Formula & Symmetry & observed & Theory & Volume [A^3/atom] \\
\hline
Co2FeAl & P4/mmm & - & r2SCAN meta-GGA & 11.4 \\
ScOs2 & P63/mmc & - & r2SCAN meta-GGA & 16.5 \\
Y2Pd3GaSn4 & P-4m2 & - & r2SCAN meta-GGA & 21.6 \\
La3Al2Ge4 & C2/m & - & r2SCAN meta-GGA & 23.3 \\
Sr2Mg6Si3 & P-62m & - & r2SCAN meta-GGA & 24.5 \\
V6CoSi & Pm-3 & - & r2SCAN meta-GGA & 12.6 \\
Y3Ag2Al & P4/mmm & - & r2SCAN meta-GGA & 23.7 \\
ScZnGa & P63/mmc & - & r2SCAN meta-GGA & 17.3 \\
Mg2CrNb2O8 & C2/c & - & r²SCAN+U & 11.2 \\
PuZn2P2 & P-3m1 & - & r2SCAN meta-GGA & 18.8 \\
C36H26Br2N2O8 & P-1 & - & r²SCAN+rVV10 & 10.0 \\
C14H32B2MnO18 & P-1 & - & r²SCAN+rVV10 & 8.6 \\
Li2Ba2CeS5 & C2/m & - & r2SCAN meta-GGA & 24.7 \\
NiH3IO6·6H2O & Pc & - & r²SCAN+rVV10 & 7.8 \\
C10H9N3 & P-1 & volume = 10.40 Å³/atom (200 K, diffraction) & r²SCAN+rVV10 & 9.7 \\
HfReSi2 & Pbam & - & r2SCAN meta-GGA & 15.4 \\
PdTe2Se4 & Cmmm & - & r²SCAN+rVV10 & 26.9 \\
CrP4O11 & P21/c & - & r²SCAN+U & 13.2 \\
Ce2CuBr8 & P1 & - & r²SCAN+rVV10 & 30.1 \\
YNiAuSi2 & I-4m2 & - & r2SCAN meta-GGA & 16.5 \\
Y6Ni2Rh & Immm & - & r2SCAN meta-GGA & 23.8 \\
ZrMnAs & I4/mmm & - & r2SCAN meta-GGA & 17.0 \\
Na3Ag3NiF8 & R-3m & - & r²SCAN+U & 13.9 \\
LuCrO2 & P2/c & - & r²SCAN+U & 15.1 \\
LiTlSiF6 & P312 & - & r2SCAN meta-GGA & 14.6 \\
MgRh2 & Cm & - & r2SCAN meta-GGA & 14.5 \\
Hg3UCl6 & C2/c & - & r²SCAN+rVV10 & 30.9 \\
K2BaZn2Se4 & C2/m & - & r²SCAN+rVV10 & 30.4 \\
Rb3NbTe3Se & R3m & - & r²SCAN+rVV10 & 40.3 \\
Eu2YbAsCl3 & P4/mmm & - & r²SCAN+rVV10 & 28.2 \\
HfNiCu & Cmmm & - & r2SCAN meta-GGA & 14.3 \\
epsilon-Ag3Sn & Pmmn & volume = 18.49 Å³/atom (diffraction) & r2SCAN meta-GGA & 18.8 \\